Computed values

With DFT-PBE, we obtain for Mo10Ge3Si3 in Fmm2 an enthalpy of formation of -0.3 eV atom⁻¹. With DFT-PBE, we obtain for Ca3SrS in Pm-3m a bulk modulus B of 26 GPa. With DFT-PBEsol, we obtain for Pb2STe in Pm a density of 7.719 g cm⁻³, an average nearest-neighbour interatomic distance of 2.881 Å, a lattice parameter a of 4.480 Å, a lattice constant b of 4.361 Å, a unit-cell edge length c of 6.321 Å and an angle β between the conventional lattice vectors a and c of 90.66 °. Calculations on KAlHf2O6 in Amm2 with DFT-r2SCAN yield a theoretical E_gap of 3.5 eV. Calculations on ZrS2 in Pca21 (+1.5% uniaxial strain parallel to [100]) with DFT-r2SCAN yield a directional harmonic mean hole mass ⟨1/mh*⟩⁻¹ of 0.394 mₑ, a strain energy Es of 2.130 meV atom⁻¹ and a uniaxial stress (+ tensile, − compressive) of 2.245 GPa. Calculations on HfGeO4 in Cmmm with DFT (LDA) yield an ε(0) of 19. With DFT-PBE, we obtain for Eu2SrPBi in P4/mmm (at the lattice parameters of Ba2SrPBi) a largest on-site spin moment of 6.643 μB. Calculations on NaLiY2S4 in P1 (P1 configuration) with MACE-MPA-0+D3(BJ) (machine-learned potential) yield a bulk modulus B of 57 GPa. Calculations on Ca3O2Se in P-3m1 with HSEsol yield a theoretical minimum direct energy gap of 2.514 eV. With HSE06@PBE, we obtain for AlB4N3As2 in Cm a theoretical minimum direct energy gap of 2.005 eV. Calculations on MgSnO2 in P4/nmm with r2SCAN+D3(BJ) yield a lattice parameter a of 3.851 Å, a unit-cell edge length c of 7.735 Å, a density of 5.067 g cm⁻³ and an average nearest-neighbour interatomic distance of 2.043 Å. Calculations on ScAlO3 perovskite in Pnma (+0.75% biaxial strain parallel to (010)) with PET-OMat-S (machine-learned potential) yield a strain energy Es of 1.305 meV atom⁻¹ and an average of the two in-plane principal stresses (tension taken as positive) of 2.870 GPa. Calculations on In4Ga2P3As3 in Cm (+3.6% [001]/[010] shear strain) with DFT-r2SCAN yield a strain energy Es of 2.494 meV atom⁻¹ and a shearing stress (τ) of 0.884 GPa. With DFT (LDA), we obtain for ZnC2Se2 in Pc (pressurized to 8 GPa) a V/N of 13 Å³/atom. Calculations on Ta2VNbO10 in Amm2 (pressurized to 5 GPa) with DFT-PBE (remark: doubtful) yield a conduction-band effective mass of 1.44 mₑ. With PBEsol0, we obtain for In3Sb2As in I-4m2 (remark: doubtful: the run may have ended in a false, metastable or unconverged electronic or spin state) a theoretical E_gap of 0.0 eV. Calculations on Ni2Ge in P63/mmc with LAK yield a density of states N(E) averaged over approximately EF ± 0.2 eV of 0.592 states/eV per atom. With HSE06@PBE, we obtain for wurtzite GaP in P63mc a theoretical E_gap of 2.0 eV. Measurements on GaP (P63mc) find a band gap of 2.19 eV (nanostructure, film, 10 K, photoluminescence excitation). With DFT-PBEsol, we obtain for SrGa2 in P6/mmm (-3% uniaxial strain parallel to [1-100]) (remark: without LO-TO splitting) a maximum zone-center phonon frequency (no LO-TO splitting) of 243 cm⁻¹. Calculations on GaAlNSb in R3m with rev-vdW-DF2 yield a lattice parameter a of 3.159 Å, a unit-cell edge length c of 25.80 Å, a density of 5.193 g cm⁻³ and an average nearest-neighbour interatomic distance of 2.121 Å. With DFT-PBEsol, we obtain for Mn2ReCSn in P4/mmm an enthalpy of formation of 0.1 eV atom⁻¹. Calculations on W6Mo in Fmmm (-1% biaxial strain parallel to (010)) with DFT-PBEsol yield a V/N of 15 Å³/atom. Calculations on Ge3N2P2 in P21/m with DFT (LDA) yield a theoretical E_gap of 0.3 eV. With GFN1-xTB (tight binding), we obtain for alpha-Sn in Fd-3m (+1.5% biaxial strain in the (001) plane) a strain energy Es of 2.785 meV atom⁻¹ and an average of the two in-plane principal stresses (tension taken as positive) of 0.854 GPa. Calculations on Bi4AsO4I in C2/m with DFT (LDA) yield an enthalpy of formation of -0.9 eV atom⁻¹. With revPBE, we obtain for WMo3N4 in P-3m1 (-2.25% uniaxial strain parallel to [0001]) a theoretical E_gap of 0.0 eV. With DFT-r2SCAN, we obtain for ζ-FeZn13 (+1% biaxial strain parallel to (001)) a density of states N(E) averaged over approximately EF ± 0.4 eV of 0.283 states/eV per atom. With DFT-PBEsol, we obtain for TaInS2 in P-6m2 a density of states N(E) averaged over approximately EF ± 0.2 eV of 0.312 states/eV per atom and an avg. Fermi velocity vF of 5.020 10⁵ m/s. Calculations on PbBi in Pm-3m with DFT-PBEsol (remark: doubtful) yield an energy relative to the Cmmm phase of 6.08 meV atom⁻¹. With r2SCAN+D3(BJ), we obtain for W2SeTe3 in P3m1 (pressurized to 4.5 GPa) (remark: without LO-TO splitting) a maximum zone-center phonon frequency (no LO-TO splitting) of 287 cm⁻¹. Calculations on ZrTa2C3 in C2/m with DFT-r2SCAN yield a density of 11.59 g cm⁻³ and an average nearest-neighbour interatomic distance of 2.253 Å. Calculations on PbSiGe2 in Pmm2 with DFT-PBEsol yield a V/N of 26 Å³/atom.